Computed values

Q: What does HSE06 hybrid DFT give for Bi<sub>2</sub>CrO<sub>6</sub> [I-42m]?
A: The calculated least direct gap is 3.50 eV.

Task: estimate the HSE06 hybrid DFT result for TlHg2AsBr2 [I-42d].
Answer: calculated least direct gap 1.83 eV

Q: What does HSE06 hybrid DFT give for ordered NbI<sub>2.25</sub>Cl<sub>0.75</sub> [P1]?
A: The calculated least direct gap is 1.28 eV.

Experimentally, TlS (α-NaFeO2 type, R-3m) has an optical gap of 1.0 eV (normal conditions, approximate, optical absorption).
Task: estimate the HSE06 hybrid DFT result for TlSe-type thallium monosulfide.
Answer: calculated least direct gap 1.48 eV

Q: What does r2SCAN+U give for LuMnF<sub>6</sub> [C2/c]?
A: The calculated least direct gap is 0.94 eV.

Task: estimate the r2SCAN+U+rVV10 result for SrCrO<sub>2</sub> [P4/mmm].
Answer: calculated least direct gap 1.57 eV

When CuFeS2 (I-42d) is measured, the smallest direct gap is 0.76 eV (film, spectroscopic ellipsometry).
Q: What does HSE06 hybrid DFT give for copper iron disulfide [Cm]?
A: The calculated least direct gap is 1.24 eV.

Task: estimate the HSE06 hybrid DFT result for Pd3S4Cl2 [C2/m].
Answer: calculated least direct gap 1.72 eV

Task: estimate the HSE06 hybrid DFT result for Na<sub>2</sub>Pd(SeO<sub>4</sub>)<sub>2</sub> [P-1].
Answer: calculated least direct gap 3.78 eV

Q: What does r2SCANh give for Ra2SiS4 [Pnma]?
A: The calculated least direct gap is 4.27 eV, the calculated band gap with spin-orbit coupling is 4.25 eV, the density is 4.97 g/cm³ and the energy above competing phases is 16 meV/atom.

Experiment gives LiLuMo2O8 (scheelite-type, I41/a) a band gap of 3.58 eV.
Q: What does r2SCAN meta-GGA give for LiLuMo<sub>2</sub>O<sub>8</sub> [I-4]?
A: The calculated least direct gap is 3.37 eV.

Task: estimate the r2SCAN+U result for SrCo<sub>2</sub>O<sub>3</sub> [Cmcm].
Answer: calculated least direct gap 2.59 eV

Task: estimate the HSE06 hybrid DFT result for CaPb<sub>2</sub>F<sub>6</sub> [P-3m1].
Answer: calculated least direct gap 6.16 eV, density 6.43 g/cm³ and energy above competing phases 18 meV/atom

Q: What does HSEsol give for NaLiAl<sub>2</sub>Te<sub>4</sub> [I-42m]?
A: The calculated least direct gap is 2.21 eV, the density is 3.95 g/cm³ and the energy above competing phases is 58 meV/atom.

Q: What does HSEsol give for Cs2PdBr2Cl3 [I4/mmm]?
A: The calculated least direct gap is 1.20 eV, the density is 3.91 g/cm³ and the energy above competing phases is 15 meV/atom.

Q: What does HSE06 hybrid DFT give for ZrP<sub>2</sub>S<sub>6</sub> [R3]?
A: The calculated least direct gap is 2.93 eV.

Measurements on LaScO3 (Pnma) find a band gap of 6.0 eV (onset of optical conductivity).
Task: estimate the HSE06 hybrid DFT result for cubic perovskite lanthanum scandium oxide.
Answer: calculated least direct gap 4.19 eV

Q: What does PBE+U give for MnVO<sub>3</sub> [Cmcm]?
A: The calculated least direct gap is 2.40 eV.

Q: What does HSE06 hybrid DFT give for LiCaP [Pnma]?
A: The calculated least direct gap is 2.03 eV, the density is 2.28 g/cm³ and the energy above competing phases is -78 meV/atom.

Task: estimate the HSE06 hybrid DFT result for RbLiTe [P63/mmc].
Answer: calculated least direct gap 2.90 eV

Task: estimate the HSE06 hybrid DFT result for Bi2CuO2Br3 [P4/nmm].
Answer: calculated least direct gap 1.84 eV and calculated band gap with spin-orbit coupling 1.45 eV

Task: estimate the HSE06 hybrid DFT result for K<sub>2</sub>NaWF<sub>6</sub> [Fm-3m].
Answer: calculated least direct gap 3.13 eV

Task: estimate the HSE06 hybrid DFT result for Ho<sub>2</sub>(BF<sub>4</sub>)<sub>3</sub>F<sub>3</sub> [C2] (remark: 4f levels left out).
Answer: calculated least direct gap 9.79 eV

Q: What does r2SCAN+U give for Ba<sub>2</sub>MnCl<sub>6</sub> [R-3]?
A: The calculated least direct gap is 4.46 eV.